Within SevenNet-l3i5 (machine-learned potential), Ag2HOI (No. 62) (remark: without LO-TO splitting) is found to have a highest-frequency Γ mode without LO–TO splitting of 3632 1/cm.
Within PET-OMAD-S (machine-learned potential), V3Al (Pm-3n) is found to have a volume of 13 Å³/atom.
Within PBE+D3(BJ), In2TeSe (No. 8) (biaxial ε_∥ = -1.2%, (001) plane) is found to have a calculated E_g (direct) of 0.405 eV.
TiS2 (No. 164) (in the SnS2 lattice) was studied in PBE+D3(BJ), where its Voigt–Reuss–Hill shear modulus equals 15.36 GPa, its aggregate Young's modulus Y (VRH) equals 29.99 GPa, its c11 equals 75.94 GPa, its c12 equals 1.58 GPa and its c13 equals -4.85 GPa.
Experiment gives AlFe2B2 (Cmmm) an ordered moment of 1 μB (orthorhombic AlFe2B2 type, powder, for Fe, magnetometry). AlFe2B2 MAB phase was studied in MS2, where its N(E) within ~0.2 eV of E_F equals 0.199 states/eV per atom, its electron spin polarization in an energy window around E_F equals 26.15 % and its highest spin magnetic moment among all atomic sites equals 1.473 μ_B.
Nb2B (No. 164) was studied in PBEsol, where its volume equals 14 Å³/atom.
Within r2SCAN, Si2CGe (No. 122) is found to have a lowest ω_opt(Γ) (< 0 if imaginary) of 163.6 1/cm.
Within LDA, TaScO4 (No. 115) (in the YTaO4 lattice) is found to have a mean NN distance of 2.022 Å and an average of the 8 shortest interatomic distances from the Sc site of 2.274 Å.
SnGeSe2 (No. 26) (biaxial ε_∥ = -1.5%, (001) plane) was studied in rev-vdW-DF2, where its effective mass of electrons equals 0.21 m_0.
Ga4TeSe2S (No. 160) (-1.5% [11-20] uniaxial strain) was studied in PBE+D3(BJ), where its length of lattice vector a equals 3.810 Å, its c-axis lattice parameter equals 47.65 Å, its density ρ equals 5.008 g/cm³, its mean NN distance equals 2.459 Å, its minimum distance from S to its nearest neighbors equals 2.400 Å and its longest S–neighbour distance in the first coordination sphere equals 2.417 Å.
WMo4As3P2 (Cm) (+1% biaxial strain in the (010) plane) was studied in PBE, where its volume equals 16 Å³/atom.
As measured, MgTiO3 (R-3) has a bulk modulus of 161 GPa (single crystal, high-pressure single-crystal X-ray diffraction). geikielite (MgTiO3) (R-3) was studied in PET-OMat-S (machine-learned potential), where its bulk modulus equals 159 GPa.
Within PBEsol, TaTiZrN3 (No. 164) (ordered P-3m1 structure with 0% unlike-atom pairs) is found to have a heat of formation of -1.7 eV per atom.
AlGa2InP4 (No. 6) (-2% [001] uniaxial strain) was studied in HSE06@PBE, where its calculated electronic band gap equals 1.9 eV.
ZnBeO2 (No. 156) (-1% [1-100] uniaxial strain) was studied in PBE0@PBE, where its calculated electronic band gap equals 4.7 eV.
In the lab, TiSrO3 (Pm-3m) shows a volume of 11.85 Å³/atom (diffraction). Within rev-vdW-DF2, TiSrO3 (No. 160) is found to have a volume of 12 Å³/atom.
Ti2SrBaO6 (No. 99) (biaxial ε_∥ = -1%, (110) plane) was studied in PBEsol, where its length of lattice vector a equals 3.921 Å, its c-axis lattice parameter equals 7.865 Å, its density ρ equals 5.723 g/cm³, its mean NN distance equals 2.081 Å, its minimum distance from O to its nearest neighbors equals 1.853 Å and its longest O–neighbour distance in the first coordination sphere equals 2.000 Å.
Within WC, Hf2MgO5 (No. 63) (remark: doubtful: it includes the strain energy of another functional's geometry) is found to have a heat of formation of -3.3 eV per atom.
Al2TeSe (No. 187) (applied [11-20]–[0001] shear of +4.5%) was studied in GW (G0W0@PBE), where its calculated electronic band gap equals 1.5 eV.
In experiments on FeB (Pnma), the volume is 8.23 Å³/atom (300 K, diffraction). Within PBEsol, FeB (Pnma) (no spin) is found to have a volume of 8 Å³/atom.
Within EAM (force field), Ni8PtFe3 (No. 47) is found to have a volume of 11 Å³/atom.
BiLiCl6 (No. 148) (+1% [0001] uniaxial strain) was studied in PBEsol, where its lowest ω_opt(Γ) (< 0 if imaginary) equals 66.49 1/cm.
Within PET-OMat-S (machine-learned potential), FeCo3 (Pmmm) is found to have a volume of 11 Å³/atom.
Ga5P2As3 (No. 44) was studied in WC, where its heat of formation equals -0.3 eV per atom.